First-principles data

At the DFT-r2SCAN level, AlB2N2P in #156 shows a volume of 9.4 Å3/atom.
At the DFT-PBEsol level, LaN2OTa in #69 (uniaxially strained by -3% along [100]) shows a volume of 12.7 Å3/atom.
At the PET-MAD-S 1.6 (machine-learned potential) level, Ba2O6SbTl in #225 (under biaxial strain of -1.5% in the (001) plane) shows a volume of 14.7 Å3/atom.
According to r2SCAN+D3(BJ), C4H20Cl6Ir2O6 in #2 (uniaxially strained by +1.5% along [100]) has a volume of 11.0 Å3/atom.
According to DFT-r2SCAN, cubic O6Pb2ScTa in #225 has a volume of 13.4 Å3/atom.
At the r2SCAN+D3(BJ) level, OsCl2F6 in R-3 (remark: doubtful) shows a volume of 16.8 Å3/atom.
At the DFT-PBEsol level, CaO12Zn7 in #204 (under biaxial strain of +2% in the (001) plane) shows a volume of 10.4 Å3/atom.
According to DFT-PBEsol, Ga2InN5Sc2 in #2 (ordering with P-1 symmetry, 56% of pairs unlike) has a volume of 10.8 Å3/atom.
According to PET-OMAD-S+D3(BJ) (machine-learned potential), Cd4SSe2Te in #115 (uniaxially strained by +1% along [001]) has a volume of 27.8 Å3/atom.
According to r2SCAN+D3(BJ), HfTe8TiZr2 in #10 (at a pressure of 8 GPa) has a volume of 25.1 Å3/atom.
According to DFT-HSE06, BaAu2P4 in Fddd (at 6 GPa) has a volume of 20.6 Å3/atom. Measurements on BaAu2P4 (Fddd) at ambient pressure find a volume of 22.54 Å³/atom (293 K, diffraction).
At the DFT-PBEsol level, Al2As3Ga in #156 (under biaxial strain of +1.2% in the (0001) plane) shows a volume of 23.4 Å3/atom.
According to DFT (LDA), Ba2SOCl2 in C2 has a volume of 26.6 Å3/atom.
At the r2SCAN+D3(BJ) level, BrCN in #129 (at a pressure of 1 GPa) shows a volume of 20.5 Å3/atom.
According to DFT-PBEsol, Ti3VC2P2 in P-6m2 (P-6m2 order with 20% unlike pairs) has a volume of 11.8 Å3/atom.
At the MS2 level, CrN2 in #194 shows a volume of 7.8 Å3/atom.
According to DFT-r2SCAN, GeIr2SiZr in #107 (uniaxially strained by -4.5% along [001]) has a volume of 15.8 Å3/atom.
At the DFT-r2SCAN level, Hf5Bi2N3 in R-3m shows a volume of 16.1 Å3/atom.
At the SCAN level, Al2As3Ga2P in #156 shows a volume of 22.2 Å3/atom.
At the DFT-r2SCAN level, Cu2La2Zn in #71 shows a volume of 21.8 Å3/atom.
At the r2SCAN+D3(BJ) level, C5FeO5 in #15 (at a pressure of 1 GPa) shows a volume of 13.9 Å3/atom. In experiments on C5FeO5 (C2/c) at ambient pressure, the volume is 16.01 Å³/atom (diffraction).
At the DFT (LDA) level, Xe in #229 (at a pressure of 1.5 GPa) shows a volume of 44.1 Å3/atom.
At the DFT-r2SCAN level, AsCuK2PRb3 in #166 (ordering with R-3m symmetry, 0% of pairs unlike) shows a volume of 31.8 Å3/atom.
At the DFT-r2SCAN level, AuPd3 in #65 (at a pressure of 1.5 GPa) shows a volume of 15.4 Å3/atom.